Cd$_{3}$In$_{3}$P$_{3}$Se$_{2}$S [Cm, #8] | HSE06 (remark: without LO-TO splitting) | maximum zone-center phonon frequency (no LO-TO splitting) 345 cm-1
GeSi$_{5}$ [Imm2, #44], -1.5% uniaxial strain along [010] | SOGGA11-X | calculated direct gap E$_{g}$,dir 3.404 eV
CdTe (cadmium telluride) | DD-RSH-CAM | calculated bandgap 1.5 eV; vs experimental value: band gap 1.45 eV (bulk)
In$_{2}$Ga$_{3}$AsBi$_{4}$ [Imm2, #44] | EV93 | calculated bandgap 0.0 eV
ordered Zr$_{0.25}$Ti$_{1.75}$N [Imm2, #44] | r²SCAN | density ρ 5.226 g/cm^3 | average nearest-neighbour interatomic distance 2.070 angstrom | lattice parameter along the a axis 6.121 angstrom | unit cell dimension b 6.990 angstrom | lattice parameter c 7.163 angstrom | avg. distance from Zr to its 3 NNs 2.204 angstrom
MgPtPdGe [Pmmm, #47] | r²SCAN | E$_{f}$ -0.6 eV/atom
N$_{2}$Se$_{3}$O [Cc, #9] | LDA (remark: doubtful) | m$_{h}$* (harmonic average over directions) 3.102 m0
CaAl$_{2}$Te$_{2}$Se$_{2}$ [Pnc2, #30], on the lattice of SrAl2Te2Se2 | r²SCAN (remark: without LO-TO splitting) | maximum zone-center phonon frequency (no LO-TO splitting) 407 cm-1
TiTaCo$_{2}$Si$_{2}$ [Amm2, #38], -3.6% biaxial strain in the (010) plane | PET-OMat-S (machine-learned potential) | strain-induced change in total energy 7.357 meV per atom | mean in-plane stress σ$_{∥}$ (positive = tensile) -2.321 GPa
Y$_{4}$LiZn [P4/mmm, #123] | r²SCAN | calculated bandgap 0.0 eV
CdSnBiSb [I2$_{1}$2$_{1}$2$_{1}$, #24] | HLE17 | calculated bandgap 0.0 eV
SrLa [P$\bar{3}$m1, #164], on the lattice of CaLa | r²SCAN-L (remark: doubtful) | average Fermi velocity 2.000 10⁵ m/s
Mg2CdZnS4 [R3m] | GGA-PBEsol | c$_{13}$ 42.57 GPa | c$_{33}$ 106.1 GPa | c$_{44}$ 16.40 GPa | Poisson's ratio ν$_{H}$ in the Hill approximation 0.355 | longitudinal wave velocity of the polycrystalline aggregate 5.181 km/s | v$_{t}$ (polycrystal) 2.457 km/s
Mg$_{2}$CdZnO$_{4}$ [Cm, #8] | LDA | cell volume per atom 12 Å³/atom
CrAs$_{2}$ (chromium diarsenide) [C2/m, #12], +1.5% uniaxial strain along [001] | PET-OMat-S (machine-learned potential) | cell volume per atom 16 Å³/atom
Nb$_{3}$Rh [Pm$\bar{3}$n, #223], +0.75% biaxial strain in the (001) plane | HSE06 | lowest Γ-point phonon frequency excluding acoustic modes (imaginary reported as negative) 108.2 cm-1
Sr$_{3}$SeO$_{6}$ [R$\bar{3}$, #148] | r²SCAN | cell volume per atom 14 Å³/atom
Na$_{2}$CaGeCl$_{6}$ [R3, #146] | r²SCAN | m$_{h}$* (harmonic average over directions) 2.962 m0
SrZrSi$_{2}$O$_{7}$ [C2, #5], +2% biaxial strain in the (001) plane | HSE06 | calculated direct gap E$_{g}$,dir 6.298 eV
ordered In$_{0.5}$Ga$_{0.5}$Sb [P$\bar{4}$m2, #115] | GGA-PBEsol | E$_{f}$ -0.1 eV/atom
C54 RuAl$_{2}$ | r²SCAN | lattice parameter along the a axis 4.707 angstrom | unit cell dimension b 7.979 angstrom | lattice parameter c 8.783 angstrom | density ρ 6.244 g/cm^3 | average nearest-neighbour interatomic distance 2.570 angstrom | shortest Ru–neighbor distance in the first coordination shell 2.570 angstrom; vs experimental value: a = 4.716, b = 8.011, c = 8.788 Å (powder, X-ray Rietveld refinement, on the paper's own axes), density 6.206 g/cm³ (X-ray)
Ru$_{2}$CdAl$_{3}$ [Cmmm, #65] | LDA | DOS near E$_{F}$ (about ±0.2 eV) 0.339 states/eV per atom
ordered Sn$_{0.1}$Ge$_{0.3}$Si$_{0.6}$ [Imm2, #44] | LDA | lowest Γ-point phonon frequency excluding acoustic modes (imaginary reported as negative) 58.91 cm-1
ordered Sn$_{0.8}$Ge$_{0.1}$Si$_{0.1}$ [I$\bar{4}$, #82] | GGA-PBEsol | longitudinal wave velocity of the polycrystalline aggregate 3.860 km/s | v$_{t}$ (polycrystal) 2.181 km/s | Debye temperature derived from elastic moduli 227.8 K